DFT results

orthorhombic Ba$_{2}$ScSn$_{2}$ intermetallic (Cmmm) / r²SCAN / formation energy: -0.7 eV per atom
delafossite AgInO$_{2}$ (R$\bar{3}$m) / optB86b-vdW / formation energy: -1.2 eV per atom
Ba3SrAl8 (P4/mmm) / r²SCAN / formation energy: -0.2 eV per atom
KMgCl3 (Pnma) / r2SCAN+rVV10 / formation energy: -2.3 eV per atom
tetragonal RhVO$_{4}$ (rhodium vanadium oxide) (I4$_{1}$md) / r²SCAN / formation energy: -1.8 eV per atom
β-Li$_{3}$O$_{4}$P (Pmn2$_{1}$) / r²SCAN / formation energy: -2.6 eV per atom; vs experiment: formation enthalpy = -2096 kJ/mol (powder, 298.15 K, evaluated thermochemical data)
orthorhombic Ho$_{3}$Ni$_{3}$C$_{2}$ (holmium nickel carbide) (Imm2) / r²SCAN / formation energy: -0.4 eV per atom
GaNbN2 (R3m) / HSE06+D3 / formation energy: -0.7 eV per atom
tetragonal SrCu$_{2}$Si$_{2}$ (strontium copper silicide) (I4/mmm) / r²SCAN / formation energy: -0.4 eV per atom
BaTh2Cu6 (P6/mmm) / r²SCAN / formation energy: -0.1 eV per atom
monoclinic SbSiU$_{2}$ (C2/m) / r²SCAN / formation energy: -0.5 eV per atom
SrCaTi2O6 (Pmn21) / r²SCAN / formation energy: -3.4 eV per atom
hexagonal Ba$_{2}$CaH$_{6}$ (barium calcium hydride) (P$\bar{6}$2m) / r²SCAN / formation energy: -0.6 eV per atom
BaInSiH (R-3m) / r2SCAN+rVV10 / formation energy: -0.4 eV per atom
tetragonal DyNiOsSi$_{2}$ (dysprosium nickel osmium silicide) (P4/nmm) / r²SCAN / formation energy: -0.8 eV per atom
trigonal Ba$_{2}$Sc$_{2}$Cu$_{7}$ intermetallic (P$\bar{3}$m1) / r²SCAN / formation energy: -0.1 eV per atom